First-principles data

[HISS] Si₂Ti₂V in #127: cell volume per atom = 14.1 Å^3/atom
[GGA-PBEsol] MgAu2ZnIn in P3m1: cell volume per atom = 19.2 Å^3/atom
[TM] PtTe in #160: cell volume per atom = 22.0 Å^3/atom; vs experiment: PtTe (P63/mmc): volume = 19.93 Å³/atom (diffraction)
[GGA-PBEsol] AuIn₂Pd in #164, -3% (0001) biaxial strain: cell volume per atom = 20.3 Å^3/atom
[LDA] H₆IrNaPb in #156: cell volume per atom = 10.6 Å^3/atom
[r²SCAN] IrNbTaTi in #216, -1% (001) biaxial strain: cell volume per atom = 16.0 Å^3/atom
[HISS] CsSbBr6 in R-3: cell volume per atom = 37.9 Å^3/atom
[Hartree-Fock] LiNiScSi in #216: cell volume per atom = 14.2 Å^3/atom
[GGA-PBEsol] In₃Pd₂ in #164, -0.8% (0001) biaxial strain: cell volume per atom = 19.4 Å^3/atom
[r2SCAN+rVV10] gamma-TeO2 in P212121, -3.6% uniaxial strain along [100]: cell volume per atom = 14.7 Å^3/atom; vs experiment: unstrained TeO2 (P212121): volume = 15.23 Å³/atom (diffraction)
[r²SCAN] IrPSb in #14: cell volume per atom = 18.7 Å^3/atom
[HISS] Ge₄O₉Sn in #5: cell volume per atom = 12.7 Å^3/atom
[PBEsol+D3] As₄BeMgSi₂ in #82: cell volume per atom = 20.7 Å^3/atom
[r2SCAN+D3(BJ)] AgC₂CuF₆O₆S₂ in #146: cell volume per atom = 13.3 Å^3/atom
[GGA-PBEsol] Cd₃Se₂Te₃Zn₂ in #160: cell volume per atom = 29.2 Å^3/atom
[mBEEF] LiSe₂Y in #141: cell volume per atom = 23.5 Å^3/atom